DFT results

Within MS2, Cr₄ScC₄ (I4/m, #87) (at 4 GPa) is found to have a density of electronic states g(E) within roughly 0.2 eV on either side of the Fermi level of 0.741 states/eV per atom.
SbTeSe₄ (C2/c, #15) was studied in r2SCAN+D3(BJ), where its density of electronic states g(E) within roughly 0.4 eV on either side of the Fermi level equals 0.352 states/eV per atom and its total energy with respect to the P2/m-ordered phase equals 0.440 meV/atom.
Within PET-OMat-S (machine-learned potential), Zn₂CuV (P4/mmm, #123) (remark: not the ground state) is found to have a c44 of 82.47 GPa, a Poisson's ratio (Voigt–Reuss–Hill average) of 0.311, a vL (polycrystal) of 4.911 km s⁻¹, a transverse sound velocity vt of the polycrystalline aggregate of 2.572 km s⁻¹ and an elastic-constant Debye temperature TD of 357.8 K.
Within DFT-PBEsol, PdSiTe (Pca21) is found to have an atomic volume of 19.6 Å³ per atom.
Within DFT (r2SCAN), HfZr2Pt2NiAl3 (Ima2) (remark: doubtful: the cells may differ in a second way, such as a distortion that only some of them made, so their differences needn't come from the stated change) is found to have a total energy with respect to the Amm2-ordered phase of -5.334 meV/atom.
Cd₆S₃SeTe₂ (Cm, #8) was studied in DFT (LDA), where its calculated band gap equals 0.20 eV.
Within MACE-MPA-0 (machine-learned potential), LaSH (P-6m2) is found to have a ΔHf of -1.61 eV atom⁻¹.
MnSbS₂Br (C2/m, #12) (biaxial ε∥ = -1%, (001) plane) was studied in DFT-PBEsol (remark: doubtful: the gap is so narrow that the bands may be inverted), where its CBM effective mass equals 0.89 m_e.
Within HSE06+D3, C6Cl6 (P21/c) (+0.5% biaxial strain in the (100) plane) is found to have a calculated smallest valence-to-conduction band gap at the same k-point of 4.642 eV, an E_strained − E_unstrained of -0.021 meV/atom and a direction-averaged in-plane stress σip (positive for tension) of 0.063 GPa.
ZrHfSc₆Mg₄ (I4/mmm, #139) (biaxial ε∥ = +2%, (001) plane) was studied in HLE17, where its density of electronic states g(E) within roughly 0.4 eV on either side of the Fermi level equals 1.284 states/eV per atom.
Within DFT-PBEsol, TaNiSr₂O₆ (Fm3̄m, #225) (remark: doubtful: two programs disagree under PBEsol) is found to have an imaginary part of the refractive index at 589 nm of 0.398 and an imaginary part of the refractive index at 193 nm of 1.018.
Within SOGGA11, GdBiSO2 (Cm) is found to have a largest atomic spin magnetic moment of 6.768 Bohr magnetons.
Within DFT (r2SCAN), Co2NiSn (P4/mmm) is found to have a ΔHf of 0.09 eV atom⁻¹.
Within SevenNet-l3i5 (machine-learned potential), SrS₃ (Aea2, #41) (biaxial ε∥ = +1.2%, (001) plane) (remark: doubtful: it relaxed to a cell whose proportions differ from the given one's by over 8%) is found to have an atomic volume of 26.4 Å³ per atom.
C14H12F12I2N2 (P-1) (at 6 GPa) was studied in PET-MAD-S 1.6+D3(BJ) (machine-learned potential), where its lowest ω_opt(Γ) (< 0 if imaginary) equals 53.09 cm-1.
NbLa₃O₇ (Cmcm, #63) was studied in hybrid DFT (HSE06), where its lattice parameter a equals 11.13 angstrom, its b equals 7.569 angstrom, its lattice parameter c equals 7.765 angstrom, its calculated density equals 6.313 g cm⁻³, its mean nearest-neighbour (NN) spacing equals 2.150 angstrom and its minimum first-shell distance around Nb equals 1.980 angstrom. Measurements on NbLa3O7 (Cmcm) find a = 11.167, b = 7.629, c = 7.753 Å (diffraction, on the paper's own axes).
Within DFT-PBEsol, In3B2P5 (R-3m) is found to have a density of electronic states g(E) within roughly 0.2 eV on either side of the Fermi level of 0.363 states/eV per atom.
Zn₅Cd₂S₄Se₃ (R3m, #160) was studied in DFT (r2SCAN), where its hole eff. mass (directional harmonic avg.) equals 0.479 m_e.
Within r2SCAN+rVV10, Ge2H12Al2N2 (P21/c) is found to have an average nearest-neighbor distance at the 2-coordinate Al site of 1.603 angstrom.
KHF2 (P63/mmc) (on the lattice of TlHF2) was studied in DFT (r2SCAN), where its c33 equals 32.43 GPa, its c44 equals 4.70 GPa, its Poisson's ratio (Voigt–Reuss–Hill average) equals 0.254, its vL (polycrystal) equals 3.445 km s⁻¹, its transverse sound velocity vt of the polycrystalline aggregate equals 1.979 km s⁻¹ and its elastic-constant Debye temperature TD equals 243.5 K.
Within DFT (LDA), Ba2SrY3Ag3In3 (Imm2) is found to have a density of electronic states g(E) within roughly 0.4 eV on either side of the Fermi level of 0.751 states/eV per atom.
ordered Al₀.₈Ga₀.₂Sb (I4̄, #82) was studied in DFT (LDA), where its atomic volume equals 28.2 Å³ per atom.
Co₃Mn₂Si (Cmmm, #65) (biaxial ε∥ = -3%, (001) plane) was studied in DFT-PBEsol, where its magnetization M equals 1.50 Bohr magnetons per atom.
Within DFT-PBEsol, Sr₄Li₄AsPBi₂ (P6̄m2, #187) is found to have a calculated band gap of 0.80 eV.